{"compound": "C10H12N2O8S2", "space_group": "P-1", "system": "at 0.5 GPa", "method": "r2SCANh", "calculated direct band gap [eV]": 4.918}
{"compound": "K4CdCl6", "space_group": "R-3c", "system": "+1.5% biaxial strain in the (0001) plane", "method": "DFT-HSE06", "calculated direct band gap [eV]": 5.536, "energy difference ΔE with respect to the unstrained lattice [meV atom⁻¹]": 0.986, "mean biaxial stress (tension positive) [GPa]": 0.465}
{"compound": "CdZnSSe", "space_group": "P63mc", "system": "-2% biaxial strain in the (10-10) plane", "method": "r2SCAN0", "calculated direct band gap [eV]": 3.185, "experiment": "Cd0.5Zn0.5S0.5Se0.5 (wurtzite, P63mc): band gap 2.45 eV (film, 300 K, optical transmission)"}
{"compound": "Sc3AlSe3S3", "space_group": "R3", "method": "DFT-HSE06", "calculated direct band gap [eV]": 2.674}
{"compound": "CdHg2ZnTe4", "space_group": "R3m", "method": "DFT-HSE06", "calculated direct band gap [eV]": 0.681}
{"compound": "2H-CuAlO2", "space_group": "P63/mmc", "system": "+1% biaxial strain in the (10-10) plane", "method": "AM05", "calculated direct band gap [eV]": 2.498}
{"compound": "Bi3SbSe2Te4", "space_group": "Pm", "system": "-1% biaxial strain in the (010) plane", "method": "GW (G0W0@r2SCAN)", "calculated direct band gap [eV]": 0.474}
{"compound": "ordered Sn0.5Si0.5N", "space_group": "Ima2", "system": "at 5 GPa", "method": "DFT-HSE06", "calculated direct band gap [eV]": 2.053}
{"compound": "RuAl2", "space_group": "Fddd", "method": "HSE12", "calculated direct band gap [eV]": 1.921}
{"compound": "P4S9", "space_group": "P21/c", "system": "-2% uniaxial strain along [100]", "method": "HSE06+D3(BJ)", "calculated direct band gap [eV]": 3.430, "m_h* (harmonic average over directions) [m_0]": 0.994}
{"compound": "C28H30O2S2", "space_group": "P-1", "method": "r2SCAN+D3(BJ)", "calculated direct band gap [eV]": 0.915}
{"compound": "ZrGeO4", "space_group": "C2/m", "method": "evGW0@r2SCAN", "calculated direct band gap [eV]": 6.488, "median optical transition energy E_med [eV]": 11.78}